* cubic Ce₃Tl (space group Pm3̄m), +1% biaxial strain in the (001) plane: r²SCAN density of states within about 0.2 eV of the Fermi level 1.655 states/eV per atom, mean Fermi velocity 0.986 10⁵ m/s, spin polarisation near the Fermi level 68.93 %, largest spin moment on one atom 1.299 μB
* orthorhombic ordered Hf₀.₂₅Ti₀.₅Zr₀.₂₅O₂ (space group Pmm2), +3.6% shear strain between [010] and [001]: SevenNet-0 (machine-learned potential) energy relative to the unstrained cell 1.577 meV/atom, shear stress 1.115 GPa
* CuZnO2 (space group R3m): PBE+U calculated band gap 0.00 eV
* indium nitride: revPBE+D3(BJ) elastic constant C44 43.55 GPa, Poisson's ratio (Hill average) 0.327, Vickers hardness (empirical estimate) 7.485 GPa, longitudinal speed of sound in a polycrystal 5.354 km/s, transverse speed of sound in a polycrystal 2.713 km/s, elastic Debye temperature 360.2 K [expt.: Vickers hardness = 11.2 GPa, Debye temperature = 660 K (298 K); InN (P63mc): C44 = 55 GPa (film, grazing-incidence inelastic x-ray scattering)]
* tetragonal Co₁₅Al₄ (space group P4/mmm), -1% biaxial strain in the (001) plane: GGA-PBEsol density of states within about 0.4 eV of the Fermi level 1.461 states/eV per atom, spin polarisation near the Fermi level -66.02 %, largest spin moment on one atom 1.796 μB, energy relative to the unstrained cell 0.334 meV/atom, mean in-plane stress, positive in tension -0.538 GPa
* olivine-type Mg₂SnS₄, +2.4% uniaxial strain along [010], other dimensions held: GGA-PBE mean distance to the nearest neighbour 2.465 Å, shortest distance from Sn to its first shell of neighbours 2.396 Å, longest distance from Sn to its first shell of neighbours 2.435 Å
* anatase-type ZrO2 (space group I41/amd): GGA-PBEsol static dielectric constant 15.5 [expt.: ZrO2 (phase not stated): static permittivity = 25 (approximate value)]
* trigonal ordered SnS₁.₂₅Se₀.₇₅ (space group P3m1): PBE+D3(BJ) lattice constant a 3.728 Å, lattice constant c 23.46 Å, density 5.127 g/cm³, mean distance to the nearest neighbour 2.631 Å